[r²SCAN] orthorhombic W2Os2Pt (space group Cmcm): V/N = 15 Å³ per atom
[r²SCAN] trigonal NiAuSb2 (space group P-3m1): V/N = 20 Å³ per atom
[GGA-PBE] Ba7Bi3O2 (space group I4/mmm): V/N = 36 Å³ per atom
[r²SCAN] Zn3In2O6 (space group R3m): V/N = 13 Å³ per atom
[GGA-PBE] orthorhombic NbSiAs (space group Cmcm): V/N = 18 Å³ per atom [experiment: NbSiAs (P4/nmm): volume = 16.04 Å³/atom (diffraction)]
[r²SCAN] double perovskite Ba2ZnMoO6: V/N = 13 Å³ per atom
[r²SCAN] cubic Gd3SnC (space group Pm-3m): V/N = 24 Å³ per atom
[r²SCAN] orthorhombic Li2BaO2 (space group Pnma): V/N = 13 Å³ per atom
[GGA-PBE] CaAu (space group P21/m): V/N = 26 Å³ per atom
[r²SCAN] tetragonal RbNaMoO4 (space group I-4): V/N = 20 Å³ per atom
[HSE] orthorhombic InAlS3 (space group Cmc2_1): V/N = 24 Å³ per atom
[r2SCAN+rVV10] Lu4In2Se7 (space group Amm2): V/N = 28 Å³ per atom